Calculated properties

According to r2SCAN+rVV10, an arsenic atom occupying a selenium lattice site (As_Se) in CdMg₂SSe₂ (Cmc2₁, No. 36) (25% As) has a net spin moment of the cell of 1 μB and a largest spin moment on one atom of 0.329 μB. According to DFT (LDA), the (11-20) facet of MnS₂Zn (P3m1, No. 156) (5.8 Å film) (remark: not the ground state; doubtful: it includes the strain energy of another functional's geometry) has a surface energy of 0.7 J/m2. At the PBE+D3(BJ) level, neutral antisite niobium on the tungsten sublattice (Nb_W) (next to 3 S and 3 Se) in Nb₂S₅Se₃W₂ (P3m1, No. 156) (48-atom cell, from the pure elements) shows a defect formation energy of -0.8 eV. According to DFT-r2SCAN, the (010) facet of Au₂O₃ (Fdd2, No. 43) (12.8 Å film) has a theoretical band gap of 0.4 eV. According to GFN1-xTB (tight binding), luzonite-type In₀.₂₅Ga₀.₇₅N has a volume of 14 Å³/atom. According to DFT-PBE, a neutral aluminum interstitial (Alᵢ) in Al₂CNZr₄ (P-3m1, No. 164) (32-atom cell, from the pure elements) (remark: doubtful: it includes the strain energy of another functional's geometry) has a defect formation energy of -0.1 eV. According to DFT-PBE, the (010) facet of B₂FeNi (P2₁/m, No. 11) (4.5 Å film) (remark: doubtful: it includes the strain energy of another functional's geometry) has a surface energy of 3.1 J/m2. According to DFT-PBE, the (010) facet of CN₂Ta₂W (Amm2, No. 38) (13.8 Å film) has a surface energy of 3.2 J/m2. According to DFT-PBE, a freestanding sheet of BaFI has an electron affinity of 2.2 eV. According to DFT-PBE, Ge substituting for Si in LaCu2Si2 (I4/mmm) (1 in 10) has a density of states within about 0.4 eV of the Fermi level of 0.288 states/eV per atom. According to PBE+D3, neutral interstitial copper (Cuᵢ) in Ga₃P₂Sb (P3m1, No. 156) (24-atom cell) (remark: doubtful) has a density of states within about 0.4 eV of the Fermi level of 0.160 states/eV per atom. At the PW91 level, the (11-20) facet of AsFe₂Ni₂P (R-3m, No. 166) (7.4 Å film) (remark: doubtful: it includes the strain energy of another functional's geometry) shows a surface energy of 1.2 J/m2. According to PET-OMAD-S (machine-learned potential), the (001) facet of GaIn₂ (I4/mmm, No. 139) (6.3 Å film) has a surface energy of 0.4 J/m2. At the SevenNet-0 (machine-learned potential) level, the (100) facet of ordered NiGe₀.₅Si₀.₅ (P2₁, No. 4) (4.6 Å film) shows a surface energy of 0.5 J/m2. As measured, BN (P-6m2) has an optical gap of 6.04 eV (deep-UV cryogenic micro-photoluminescence of the exciton). At the DFT (LDA) level, BN (P-6m2) shows a theoretical band gap of 4.2 eV. According to rev-vdW-DF2, neutral antisite molybdenum on the sulfur sublattice (Mo_S) (site 3 of 3) in MoS₃TeW (P3m1, No. 156) (24-atom cell) has a mean outward shift of the defect site's first shell of neighbours of -0.065 Å and a largest shift of a host atom of 0.068 Å. According to HSE06+D3(BJ), a neutral oxygen interstitial (Oᵢ) in O₈ScTa₂Y (P2, No. 3) (24-atom cell) has a theoretical widest gap near the Fermi level of 5.495 eV and a theoretical gap between filled and empty levels of 5.495 eV. According to DFT-PBEsol, a freestanding sheet of InSbSe₂Te (remark: doubtful) has an electron affinity of 5.0 eV. At the DFT-PBE level, AgAl₅AuCu₃ (Cm, No. 8) shows a mean distance from Au to its 11 nearest neighbours of 2.746 Å and a mean distance from Ag to its 11 nearest neighbours of 2.743 Å. At the PET-MAD-S 1.6 (machine-learned potential) level, a carbon atom occupying a nitrogen lattice site (C_N) in In₂NP (R3m, No. 160) (1 in 7) shows a substitution energy of 2.0 eV. At the PBE+D3(BJ) level, AgFO₃S (C2/m, No. 12) shows a theoretical band gap of 2.7 eV. According to DFT-PBE, a neutral Ti vacancy (site 1 of 2) in Hf2Ti4C3N3 (C2) (36-atom cell) has a density of states within about 0.4 eV of the Fermi level of 0.235 states/eV per atom. According to DFT (LDA), the (11-20) facet of ordered In₀.₅Ga₀.₅Te (R-3m, No. 166) (8.3 Å film) has a mean distance to the nearest neighbour of 2.775 Å, a distance between the film's outermost nuclei of 6.829 Å and a shortest distance between two atoms of 2.660 Å. According to DFT-PBE, the (001) facet of N₃Sc₂Y (Cmcm, No. 63) (9.3 Å film) has an electron affinity of 3.0 eV. At the HSE06+D3(BJ) level, Ge substituting for Al in wurtzite AlN (P63mc) (under -0.5% of biaxial strain in the (0001) plane, 1 in 18) (remark: doubtful) shows a net spin moment of the cell of 0.991 μB. At the DFT-PBEsol level, the (100) surface of Si3C2Ge (I-4m2) (8.2 Å film) shows a surface energy of 1.3 J/m2. In experiments on the (100) surface of Ga2O3 (C2/m), the electron affinity is 4 eV (single crystal, (100) face, photoemission spectroscopy). According to HSE06@PBE, the (100) facet of β-Ga₂O₃ (6.0 Å film) has an electron affinity of 4.4 eV. At the DFT-HSE06 level, the (111) facet of Ge (13.3 Å film, hydrogen-capped) shows an ionization energy of 4.8 eV. At the DFT-r2SCAN level, Si2GeC (P63mc) shows a theoretical band gap of 0.0 eV. As measured, WS2 (R3m) has an ionisation energy of 5.74 eV (film, 1 layer). At the rev-vdW-DF2 level, a sheet of 2H-WS2 (P63/mmc) (1 layer) shows an ionization energy of 5.9 eV. At the DFT-PBEsol level, ordered Sc₀.₅In₀.₅N (C2/m, No. 12) (remark: doubtful) shows a hole mass (harmonic mean over directions) of 0.634 m_e. At the DFT-PBE level, the (101) facet of β1-PdZn (8.9 Å film) shows a surface energy of 1.1 J/m2.